DFT results

Task: estimate the r2SCAN+rVV10+SOC result for GeBi$_2$Sb$_2$Te$_7$ in No. 156.
Answer: formation energy -0.13 eV per atom

Task: estimate the WC+SOC result for Ti$_6$BSn$_2$ in No. 189.
Answer: density of states within about 0.2 eV of the Fermi energy 0.671 states/eV per atom

Q: What does DFT (LDA) give for ordered MoS$_{1.75}$Se$_{0.25}$ in No. 8 (remark: doubtful: it includes the strain energy of another functional's geometry)?
A: The formation energy is -1.04 eV per atom.

Q: What does DFT-r2SCAN give for Cr$_9$Ag$_2$CuO$_{16}$ in No. 115?
A: The largest on-site spin moment is 3.100 μB.

Q: What does DFT-PBE give for In$_2$GaPAs$_2$ in No. 44 (+1.5% equibiaxial strain in (100))?
A: The volume per atom is 27.1 Å3/atom.

Task: estimate the DFT-PBE result for ordered W$_{0.5}$Mo$_{0.5}$O$_3$ in No. 225.
Answer: length of lattice vector a 7.653 angstrom, mass density 5.568 g/cc and average nearest-neighbour interatomic distance 1.910 angstrom

Task: estimate the DFT-PBEsol result for ordered Hf$_{0.25}$Zr$_{0.75}$O$_2$ in No. 121 (3 GPa) (remark: doubtful).
Answer: harmonic mean of the directional hole effective masses 1.189 mₑ

Q: What does DFT-PBEsol give for Cu$_3$TeS$_3$Cl in No. 160 (+2% equibiaxial strain in (0001))?
A: The strain energy E$_s$ is 4.749 meV/atom and the direction-averaged in-plane stress σ$_{ip}$ (positive for tension) is 2.069 GPa.

Task: estimate the PET-MAD-S 1.6 (machine-learned potential) result for cubic perovskite CsPbF$_3$ (+1.5% strain applied along the [001] axis).
Answer: volume per atom 22.8 Å3/atom
Experiment gives unstrained CsPbF3 (Pm-3m) a volume of 21.77 Å³/atom (diffraction).

Task: estimate the DFT-PBEsol result for Cs$_6$OCl$_4$ in No. 167 (+2% strain applied along the [0001] axis).
Answer: CBM effective mass 0.39 mₑ

Q: What does DFT-PBE give for B2 MgAu in No. 221?
A: The density of states within about 0.2 eV of the Fermi energy is 0.280 states/eV per atom and the average v$_F$ is 12.98 10⁵ m/s.

Task: estimate the DFT-r2SCAN result for ordered Cd$_{0.1}$Zn$_{0.9}$ in No. 38.
Answer: volume per atom 15.0 Å3/atom